Task: estimate the optB88-vdW result for face-centered cubic Pd.
Answer: elastic constant C44 69.20 GPa
As measured, Pd (Fm-3m) has a C44 of 71.37 GPa (single crystal, 293 K, ultrasonic).

Q: What does r2SCAN give for Li2PtSb (space group F-43m, no. 216)?
A: The elastic constant C44 is 62.37 GPa and the Poisson's ratio (Hill average) is 0.334.

Q: What does PBEsol give for cubic perovskite SrFeO3 (space group Pm-3m)?
A: The elastic constant C44 is 109.8 GPa, the largest spin moment on one atom is 2.786 μB, the Poisson's ratio (Hill average) is 0.251, the longitudinal speed of sound in a polycrystal is 7.274 km/s, the transverse speed of sound in a polycrystal is 4.193 km/s and the elastic Debye temperature is 624.4 K.
When SrFeO3 (Pm-3m) is measured, the ordered moment is 2.7 μB (cubic perovskite, for Fe, spiral order, near-stoichiometric oxygen).

Q: What does PET-OMat-S (machine-learned potential) give for La2FeAlO6 (space group R-3, no. 148)?
A: The elastic constant C44 is 89.16 GPa.

Q: What does SevenNet-0 (machine-learned potential) give for Al4TaC4 (space group P-3m1, no. 164)?
A: The elastic constant C44 is 85.45 GPa, the Poisson's ratio (Hill average) is 0.289, the longitudinal speed of sound in a polycrystal is 7.422 km/s, the transverse speed of sound in a polycrystal is 4.043 km/s and the elastic Debye temperature is 593.8 K.

Task: estimate the PET-OMat-S (machine-learned potential) result for argutite (GeO2) (P = 5 GPa).
Answer: elastic constant C44 144.5 GPa
Experiment gives GeO2 (P42/mnm) at ambient pressure a C44 of 161.5 GPa (single crystal, ultrasonics).

Task: estimate the MACE-MPA-0 (machine-learned potential) result for LaY (space group P-6m2, no. 187).
Answer: elastic constant C44 14.14 GPa, Poisson's ratio (Hill average) 0.303, longitudinal speed of sound in a polycrystal 3.219 km/s, transverse speed of sound in a polycrystal 1.712 km/s and elastic Debye temperature 173.9 K

Q: What does EAM (force field) give for Fe2CoNi (space group P4/mmm, no. 123)?
A: The elastic constant C44 is 116.1 GPa.